Simulation summary

Calculations on VSn$_{2}$ in No. 180 with PBEsol yield a V/N of 19.1 Å³/atom. Experiment gives VSn2 (Fddd) a volume of 20.24 Å³/atom (diffraction).
With vdW-DF, we obtain for Ti$_{3}$NTe in No. 63 a N(E) within ~0.4 eV of E$_{F}$ of 0.725 states/eV per atom.
With r²SCAN+D3(BJ)-ATM, we obtain for rh-indium oxide a calculated widest gap in the density of states around E$_{F}$ of 1.850 eV and a calculated energy gap between occupied and unoccupied states of 1.850 eV. In the lab, In2O3 (R-3c) shows a band gap of 3.0 eV (corundum type, approximate).
Calculations on MgInAlSe$_{4}$ in No. 82 with GW (G0W0 from r²SCAN) yield a calculated widest gap in the density of states around E$_{F}$ of 3.201 eV and a calculated energy gap between occupied and unoccupied states of 3.201 eV.
With BLYP, we obtain for a neutral Mo-on-W antisite defect in WMoRu$_{6}$ in No. 164 (48-atom simulation cell) a N(E) within ~0.4 eV of E$_{F}$ of 1.010 states/eV per atom.
Calculations on Mg substituting for Li in Li2TlBiCl6 in R-3 (1 in 6) with PBEsol yield a total spin magnetic moment of the cell of 1 μ_B and a largest on-site spin moment of 0.381 μ_B.
Calculations on Sb substituting for Bi in Ti6NbBi in Amm2 (1 in 4) with r2SCAN yield a cell length a of 4.538 Å, a unit cell dimension b of 6.695 Å, a c-axis lattice parameter of 9.456 Å, an average distance from the dopant site to its 14 nearest neighbors of 3.080 Å and a volume change per atom of -0.689 %.
With r2SCAN, we obtain for a neutral O vacancy (site 8 of 8) in Mg3Ga2GeO8 in Cm (28-atom cell) an average outward displacement of the defect's nearest neighbors of -0.009 Å and a maximum host-atom displacement of 0.072 Å.
Calculations on substitutional W on the Ag site (5-fold site) in Ag$_{6}$GeSO$_{8}$ in No. 141 (1 of 12 replaced) with LDA yield a total spin magnetic moment of the cell of 0.989 μ_B and a largest on-site spin moment of 0.478 μ_B.
Calculations on the (11-20) surface of FeLa2O6Sn in No. 148 (8.7 Å film) with r2SCAN (remark: not the ground state) yield a largest on-site spin moment of 3.878 μ_B.
With DD-PBE0, we obtain for Rb substituting for K in K2HfH6 in P-62m (25% Rb) a calculated widest gap in the density of states around E$_{F}$ of 5.783 eV and a calculated energy gap between occupied and unoccupied states of 5.783 eV.
Calculations on a Sc$_{8}$Ta(001) slab in No. 139 (9.0 Å thick film) with PET-MAD-S 1.6 (machine-learned potential) yield a surface energy of 1.18 J/m².
Calculations on an α-vanadium pentoxide(100) slab (7.1 Å thick film) with PBEsol yield an ionization potential (IP) of 7.63 eV.
Calculations on an YGa$_{3}$Al$_{2}$(11$\bar{2}$0) slab in No. 164 (6.8 Å thick film) with vdW-DF-C09 (remark: doubtful) yield a N(E) within ~0.2 eV of E$_{F}$ of 0.444 states/eV per atom.
With HSE06, we obtain for a neutral Pd-on-Ga antisite defect (next to 3 Ga and 2 Pd) in BaPdGa$_{6}$ in No. 123 (32-atom simulation cell) a N(E) within ~0.4 eV of E$_{F}$ of 0.303 states/eV per atom.
With LDA, we obtain for a neutral Br vacancy in AcBr$_{2}$I in No. 63 (24-atom simulation cell) a calculated widest gap in the density of states around E$_{F}$ of 2.433 eV and a calculated energy gap between occupied and unoccupied states of 0.067 eV.